Calculated properties

[DFT (LDA)] stannite-type Cu2CdSiTe4, (100) surface plane, 12.2 Å film: electron affinity = 4.76 eV
[r²SCAN+D3(BJ)] AgAlSe2O8 in C2/m, S atom occupying a Se lattice site (S_Se), 1 in 8 (remark: doubtful: the cell isn't fully relaxed): substitution energy = -3.32 eV
[r²SCAN0] ordered Ba0.5Sr0.5Ga2O4 in Imm2, Pb atom occupying a Ga lattice site (Pb_Ga), 1 in 8: calculated gap between filled and empty levels = 2.380 eV, net spin moment of the cell = 1 μB, largest spin moment on one atom = 0.234 μB
[DFT (LDA)] intermetallic IrRhNiAl3 in P3m1, neutral Rh-site vacancy (V_Rh), 36-atom cell, from the pure elements (remark: doubtful: it includes the strain energy of another functional's geometry): defect formation energy = 1.61 eV
[DFT (r2SCAN)] β-ZrSi in Cmcm, Cd substituting for Zr, 25% Cd: lattice constant a = 3.952 Å, lattice constant b = 9.936 Å, lattice constant c = 3.682 Å, change in volume per atom = 2.483 %
[rMS-RPBEl] intermetallic TaRhCuNi3 in R3m: energy of formation = -0.24 eV/atom
[MACE-MPA-0 (machine-learned potential)] double perovskite MgLa2ZrO6: energy of formation = -3.45 eV/atom
[hybrid DFT (HSE06)] lithium scandium bismuth oxide LiSc2BiO6 in R3: energy of formation = -2.41 eV/atom
[LDA+U] CaIrO3-type magnesium metagermanate, Mo atom occupying a Ge lattice site (Mo_Ge), 1 in 6: calculated widest gap near the Fermi level = 1.387 eV, calculated gap between filled and empty levels = 1.387 eV; vs experiment: undoped MgGeO3 (Pbca): optical gap 5.68 eV (polycrystal, 295 K, diffuse reflectance)
[DFT (r2SCAN)] tantalum molybdenum aluminum nitride Ta2MoAlN2 in P4/nmm, neutral C interstitial (C_i), 48-atom cell: largest shift of a host atom = 0.310 Å
[DFT (r2SCAN)] intermetallic Sc2IrCo3 in R-3m, neutral Sc-site vacancy (V_Sc), 24-atom cell: density of states within about 0.4 eV of the Fermi level = 0.804 states/eV per atom, spin polarisation near the Fermi level = -47.11 %, net spin moment of the cell = 17.06 μB, largest spin moment on one atom = 1.820 μB
[DFT (r2SCAN)] yttrium scandium nitride Y5ScN6 in C2/m: lattice constant a = 5.923 Å, lattice constant b = 10.26 Å, lattice constant c = 5.920 Å
[hybrid DFT (HSE06)] PbN2S2 in P2_12_12_1, neutral N-site vacancy (V_N) (1-fold site), 40-atom cell, from the pure elements (remark: doubtful: it includes the strain energy of another functional's geometry): defect formation energy = -0.19 eV
[TM] TaMo3Ge4Si4 in Pm, neutral Si-site vacancy (V_Si) (next to 3 Ge, 3 Mo, 2 Si and 2 Ta), 24-atom cell, from the pure elements (remark: doubtful: it includes the strain energy of another functional's geometry): defect formation energy = 4.44 eV
[optB88-vdW] hafnium diantimonide (HfSb2) in P4/nmm, neutral Hf-site vacancy (V_Hf), 24-atom cell, Sb-rich (remark: doubtful: it includes the strain energy of another functional's geometry): defect formation energy = 1.32 eV
[optB88-vdW] RuNiCu9Al in P3m1, neutral Cu vacancy (next to 3 Al, 10 Cu and 1 Ru), 36-atom cell: density of states within about 0.4 eV of the Fermi level = 0.650 states/eV per atom
[DFT (r2SCAN)] tantalum nickel silicide TaNiSi in R-3m, (10-11) surface plane, 9.9 Å film: surface energy = 2.34 J/m2
[DFT (r2SCAN)] Mg2Zn3Se2Te3 in R3m, (11-20) surface, 6.4 Å film: electron affinity = 3.31 eV
[rMGGAC] SrHg2InSb in C2/m: density of states within about 0.4 eV of the Fermi level = 0.240 states/eV per atom
[DFT-PBEsol] Ti2CoIr3 in Pmn21: energy of formation = -0.64 eV/atom
[SG4] Cu2C3S3 in P-1, Pt atom occupying a Cu lattice site (Pt_Cu) (site 3 of 3), 1 in 8 (remark: doubtful: it includes the strain energy of another functional's geometry): substitution energy = 0.67 eV
[hybrid DFT (HSE06)] intermetallic Ir8Pt in I4/mmm, (100) surface plane, 12.2 Å film: work function = 4.70 eV
[BEEF-vdW] intermetallic Mg4AgGa5 in P4/mmm, (101) surface plane, 11.9 Å film (remark: doubtful: it includes the strain energy of another functional's geometry): surface energy = 0.76 J/m2
[DFT-PBEsol] barium lanthanum ruthenium oxide Ba2LaRuO6 in R-3, N atom occupying an O lattice site (N_O), 1 in 18 (remark: not the ground state): substitution energy = 3.62 eV
[hybrid DFT (HSE06)] Sn2GeSe3 in P3m1, (11-20) surface plane, 8.2 Å film: ionization energy = 4.96 eV
[DFT (r2SCAN)] scandium iridium rhodium boride Sc2Ir3Rh3B4 in P2/m, Fe atom occupying a Rh lattice site (Fe_Rh) (site 1 of 3), 1 in 6 (remark: doubtful: it includes the strain energy of another functional's geometry): substitution energy = 0.95 eV
[rVV10] HfSTe in P2/m, sheet, 1 layer: cleavage energy = 0.40 J/m2
[hybrid DFT (HSE06)] NaCaVO4 in Cmcm, Mo substituting for V, 1 in 4 (remark: doubtful: it includes the strain energy of another functional's geometry): substitution energy = 3.23 eV
[r²SCAN+D3(BJ)] Mo2S3Se in P-6m2, Te substituting for S (site 3 of 3), 1 in 18: lattice constant a = 3.213 Å, lattice constant c = 25.32 Å, mean distance from the doped site to its 3 nearest neighbours = 2.700 Å, change in volume per atom = 2.021 %
[hybrid DFT (HSE06)] intermetallic CaYAuSn in F-43m, (110) surface plane, 12.9 Å film: work function = 3.37 eV
[MS0] NaLi2Sb in Fm-3m, (110) surface, 12.0 Å film: electron affinity = 2.74 eV
[rev-vdW-DF2] wurtzstannite copper zinc tin sulphide, In atom occupying a Zn lattice site (In_Zn), 1 in 4 (remark: doubtful: it includes the strain energy of another functional's geometry): substitution energy = 0.95 eV